ferberite (FeWO4) in P2/c, +2.25% biaxial strain in the (001) plane, other dimensions held | optB88-vdW | electronic density of states near the Fermi level (within about 0.4 eV) 0.502 states/eV per atom | near-EF spin polarization -99.77 % | maximum local spin moment 3.589 Bohr magnetons | energy difference ΔE with respect to the unstrained lattice 11.79 meV per atom | average of the two in-plane principal stresses (tension taken as positive) 7.111 GPa; vs measured: FeWO4 (P2/c): ordered moment = 4.75 μB (for Fe, at 30 K, by neutron diffraction, on a powder)
monoclinic Ni3PdZr2HfAs4 in No. 6 | DFT (r2SCAN) | electronic density of states near the Fermi level (within about 0.4 eV) 0.313 states/eV per atom
tetragonal In3NiAg12 in No. 123, +1.2% uniaxial strain along [001] | DFT (r2SCAN) | electronic density of states near the Fermi level (within about 0.4 eV) 0.342 states/eV per atom | energy difference ΔE with respect to the unstrained lattice 0.296 meV per atom | uniaxial stress (tension positive) 0.549 GPa
triclinic C12H8Br2AuN4 in No. 2, at 5 GPa | HSE06+D3(BJ) (remark: doubtful: the average over energy may be far from the value at the Fermi level itself, and can even change the other way) | electronic density of states near the Fermi level (within about 0.4 eV) 0.103 states/eV per atom